Simulation summary

When Rb2AgIrF6 [No. 225] is calculated with PBEsol, the cell volume per atom is 17 Å³/atom.
When Fe3CrO6 [No. 1] is calculated with r2SCAN+U, the cell volume per atom is 11 Å³/atom.
When Li2CaBi [Fm-3m] is calculated with r2SCAN, the cell volume per atom is 23 Å³/atom.
When Sr3Ir2O9 [C2] is calculated with r2SCAN+rVV10, the cell volume per atom is 13 Å³/atom.
When ZrAg2Cd [No. 225] is calculated with r2SCAN, the cell volume per atom is 19 Å³/atom.
We ran r2SCAN+U on FeTiGeO5 [No. 9] and found that its cell volume per atom is 12 Å³/atom.
We ran r2SCAN on CsClF2 [No. 140] and found that its cell volume per atom is 23 Å³/atom.
When LiLaNi4Si3 [Cmcm] is calculated with r2SCAN, the cell volume per atom is 14 Å³/atom.
When TiTaZn [No. 129] is calculated with r2SCAN, the cell volume per atom is 16 Å³/atom.
When La3Pd3SnP2 [No. 194] is calculated with r2SCAN, the cell volume per atom is 23 Å³/atom.
When La2Rh3Sn5 [No. 72] is calculated with r2SCAN, the cell volume per atom is 23 Å³/atom. When La2Rh3Sn5 (Ibam) is measured, the volume is 22.12 Å³/atom (diffraction).
When Be11C4N2 [No. 115] is calculated with r2SCAN+rVV10, the cell volume per atom is 7 Å³/atom.
When AgVP2S6 [No. 13] is calculated with r2SCAN+rVV10, the cell volume per atom is 20 Å³/atom. Experiment gives it a volume of 20.47 Å³/atom (diffraction).
When BeFe2(SO4)F4 [No. 38] is calculated with r2SCAN+U, the cell volume per atom is 12 Å³/atom.
We ran PBEsol on Ni21Ru2B6 [Fm-3m] and found that its cell volume per atom is 10 Å³/atom.
When Ni6AlTe2 [I4mm] is calculated with r2SCAN, the cell volume per atom is 14 Å³/atom.
We ran r2SCAN on ThPdAsN [No. 129] and found that its cell volume per atom is 18 Å³/atom.
When MoReB [No. 69] is calculated with r2SCAN, the cell volume per atom is 12 Å³/atom.
When ordered PaGe2.25Si0.75 [No. 123] is calculated with r2SCAN, the cell volume per atom is 19 Å³/atom.
We ran r2SCAN on MoRu2Zn [Fm-3m] and found that its cell volume per atom is 14 Å³/atom.
When SrMg2As2 [I4/mmm] is calculated with r2SCAN, the cell volume per atom is 24 Å³/atom.
We ran r2SCAN+U+rVV10 on FeBr2 [No. 58] and found that its cell volume per atom is 25 Å³/atom. As measured, FeBr2 (P-3m1) has a volume of 25.63 Å³/atom (293 K, diffraction).
When Eu2GeO4 [No. 139] is calculated with r2SCAN+rVV10, the cell volume per atom is 13 Å³/atom.
We ran r2SCAN+rVV10 on PaO2I [P-3m1] and found that its cell volume per atom is 19 Å³/atom.